DFT results

LiWO2N [Cc] | r²SCAN+rVV10 | density ρ 7.55 g cm⁻³ | E$_{hull}$ (compound itself excluded from the hull) 77 meV/atom | cohesive energy E$_{c}$ 5.88 eV/atom
LaCdSbO [P4/nmm, tetragonal] | r²SCAN | average volume per atom 23.1 Å³/atom
Eu$_{2}$MgSi$_{2}$O$_{7}$ [P$\bar{4}$2$_{1}$m, tetragonal] | r²SCAN | average volume per atom 13.7 Å³/atom [experiment: volume = 13.84 Å³/atom (293 K, diffraction)]
Na$_{2}$CdSn [P6$_{3}$/mmc, hexagonal] | rev-vdW-DF2 | average volume per atom 27.5 Å³/atom [experiment: volume = 27.25 Å³/atom (diffraction)]